Calculated properties

* ZnCdCaS3 (No. 156), +1% biaxial strain in the (0001) plane: r²SCAN calculated smallest direct gap 1.911 eV
* ordered GeS0.25Se0.75 (No. 6), -1% biaxial strain in the (001) plane: HSE06@PBE calculated smallest direct gap 1.417 eV
* anatase TiO2 (No. 141), -2.25% uniaxial strain along [001]: HSE06 calculated smallest direct gap 3.800 eV; vs experimental value: unstrained TiO2 (anatase, I41/amd): smallest direct gap 3.5 eV
* Al2InN3 (No. 36): HSE06@PBE calculated smallest direct gap 3.314 eV
* PbGa2CaO6 (No. 148), at 3 GPa: r²SCAN calculated smallest direct gap 2.945 eV
* 4H-SiC, -0.8% biaxial strain in the (11-20) plane: HSE06 calculated smallest direct gap 4.429 eV; vs experimental value: unstrained SiC (cubic, F-43m): smallest direct gap 6.0 eV (300 K)
* Zn5SSe2Te2 (No. 44): PBEsol calculated smallest direct gap 0.982 eV
* ordered In0.5Ga1.5O3 (No. 8), +2.25% uniaxial strain along [010]: HSE06@PBE calculated smallest direct gap 3.187 eV; vs experimental value: In0.5Ga1.5O3 (alloy, monoclinic beta-Ga2O3 type (dominant), C2/m): band gap 4.55 eV (film)
* Cu2ZnSnSe4 (I-42m), +1.6% biaxial strain in the (001) plane: HSE06 calculated smallest direct gap 0.492 eV; vs experimental value: unstrained Cu2ZnSnSe4 (I-4): band gap 1.0 eV
* ZrHfS2Se2 (No. 164), +1% biaxial strain in the (0001) plane: LDA (remark: doubtful: the gap is so narrow that the bands may be crossed or inverted) calculated smallest direct gap 0.922 eV
* cubic perovskite AlLaO3, -1.5% uniaxial strain along [111]: TPSS calculated smallest direct gap 3.522 eV; vs experimental value: unstrained AlLaO3 (perovskite, R-3c): band gap 5.6 eV
* YScTa2O8 (P2), +1% uniaxial strain along [010]: PBE calculated smallest direct gap 4.222 eV
* GaTlSeTe (No. 69): PBE calculated smallest direct gap 0.239 eV
* Zn4CdMg3O8 (No. 6), -2% uniaxial strain along [001]: r2SCANh calculated smallest direct gap 2.237 eV
* orthorhombic ZnSiN2, -3% uniaxial strain along [001]: HSE06 calculated smallest direct gap 5.253 eV
* hexagonal Na3Sb (P63/mmc), +2.4% biaxial strain in the (11-20) plane: HSE06@PBE calculated smallest direct gap 0.869 eV; vs experimental value: unstrained Na3Sb (α, P63/mmc): band gap 1.1 eV